DFT results

r2SCAN+U gives VBa2RbF8 in P2/m a vanadium site moment of 1.54 Bohr magnetons.
r²SCAN gives Ca8Al2Ge in Immm a germanium site moment of -0.04 Bohr magnetons.
r²SCAN predicts that Co3Rh2 in Immm has a rhodium site moment of 0.91 Bohr magnetons.
r2SCAN+rVV10 gives C8H14Cl4CuN4S2 in P-1 a copper site moment of 0.58 Bohr magnetons.
r²SCAN gives MgV2Se4 in C2/m a vanadium site moment of 1.87 Bohr magnetons.
r2SCAN+U predicts that AmNpO3 in Pnma has a neptunium site moment of 2.81 Bohr magnetons and an americium site moment of 5.97 Bohr magnetons.
r²SCAN gives SnNiCoSc in F-43m a scandium site moment of -0.07 Bohr magnetons, a cobalt site moment of 1.58 Bohr magnetons, a nickel site moment of 0.57 Bohr magnetons and a tin site moment of 0.04 Bohr magnetons.
r²SCAN predicts that InRhBa4 in C2/c has an indium site moment of -0.15 Bohr magnetons.
r²SCAN predicts that TiCr2Co9 in R3m has a titanium site moment of -0.58 Bohr magnetons.
r2SCAN+U predicts that Mn3Cr4CmO12 in Im-3 has a manganese site moment of 3.44 Bohr magnetons, a chromium site moment of 2.41 Bohr magnetons and a Cm magnetic moment of -6.61 Bohr magnetons.
r²SCAN predicts that MnZr3B7 in Cmcm has a manganese site moment of 1.81 Bohr magnetons.
r²SCAN gives Ti8NiCu3S16 in R3m a nickel site moment of -0.31 Bohr magnetons.
r²SCAN gives V3MnS8 in P63mc a manganese site moment of 3.12 Bohr magnetons and a vanadium site moment of 1.13 Bohr magnetons.
r²SCAN gives NbMnMg2N4 in P2/m a manganese site moment of 3.17 Bohr magnetons and a niobium site moment of 0.05 Bohr magnetons.
r²SCAN predicts that Ni3Co2 in I4/mmm has a cobalt site moment of 2.01 Bohr magnetons.
r²SCAN gives Ca2PtScO6 in P21/c a platinum site moment of 0.32 Bohr magnetons.
r²SCAN gives americium oxychloride in P4/nmm an americium site moment of 5.44 Bohr magnetons and an oxygen site moment of -0.07 Bohr magnetons.
r2SCAN+U predicts that RbSrPu2I8 in P2/m has a plutonium site moment of 5.33 Bohr magnetons.
r²SCAN predicts that Au17Sc2 in R-3m has a scandium site moment of 0.34 Bohr magnetons.
r2SCAN+rVV10 gives MnP2S6 in R3 a manganese site moment of 3.11 Bohr magnetons.
r2SCAN+U gives Pu2PaF12 in C2/m a protactinium site moment of 0.04 Bohr magnetons.
r²SCAN predicts that Cr3TiGe2C2 in P3m1 has a titanium site moment of -0.12 Bohr magnetons.
r2SCAN+U gives MnLi2AsO6 in C2 a manganese site moment of 2.45 Bohr magnetons.
r²SCAN gives Heusler AlVCo2 a cobalt site moment of 1.12 Bohr magnetons, a vanadium site moment of 0.03 Bohr magnetons and an aluminum site moment of -0.03 Bohr magnetons. Measurements on AlVCo2 (Fm-3m) find an ordered moment of 0.92 μB (for Co).